Calculated properties

TaLi3O4 in C2/m, (001)-plane biaxial strain: -2%
functional: GGA-PBEsol
energy difference ΔE with respect to the unstrained lattice: 6.083 meV per atom
average in-plane stress (tensile positive): -5.003 GPa

Al5P4As in I-4m2
functional: PET-OMAD-S (machine-learned potential)
bulk elastic modulus: 80 GPa

PdFeZr4 in P4/mmm
functional: r2SCAN meta-GGA
calculated energy band gap: 0.00 eV

W2TaHfSi2 in Fmm2
functional: HSE12s
volume per atom: 15.5 Å3/atom

Li2TlRhO4 in P2/m
functional: SevenNet-0 (machine-learned potential)
formation energy from the elements: -1.17 eV/atom

Ga2MnSe4 in I-4, (001)-plane biaxial strain: -2.4%
functional: B3LYP
volume per atom: 26.3 Å3/atom
lab value: unstrained Ga2MnSe4 (I-4): volume = 24.76 Å³/atom (diffraction)

SnAlTe3 in P-31m, +2% biaxial (0001) strain at constant perpendicular cell length
functional: rVV10
lowest zone-center optical phonon frequency (negative if imaginary): 23.87 cm⁻¹

Al2InNP2 in Imm2
functional: AM05
formation energy from the elements: -0.50 eV/atom

AlZr2Mg2 in I4/mmm
functional: MACE-MPA-0 (machine-learned potential)
lowest zone-center optical phonon frequency (negative if imaginary): 95.54 cm⁻¹

AgSrTeCl in P4/nmm
functional: DFT-LDA
calculated energy band gap: 1.25 eV

V2Sn3S7Se3 in P3m1
functional: PBEsol+SOC
magnetic moment: 0.14 μB per atom

Pt2S3Se in Pm
functional: optB88-vdW
remark: doubtful: it includes the strain energy of another functional's geometry
formation energy from the elements: -0.46 eV/atom